First-principles data

Q: What does PBEsol give for delafossite CuAlO2 (space group R-3m)?
A: The lowest optical-branch frequency at the BZ center (negative for an imaginary mode) is 154.8 1/cm, the average ε∞ is 5.653, the n∞ (orientational average) is 2.378 and the optical anisotropy Δn (ne − no) is -0.347.
In the lab, CuAlO2 (R-3m) shows an electronic permittivity of 3.6 (single crystal, along c, refractive index from interference fringes).

Task: estimate the PBE result for ZrO2 (space group P42/nmc) (+4.5% shear strain between [001] and [100]).
Answer: lowest optical-branch frequency at the BZ center (negative for an imaginary mode) 82.32 1/cm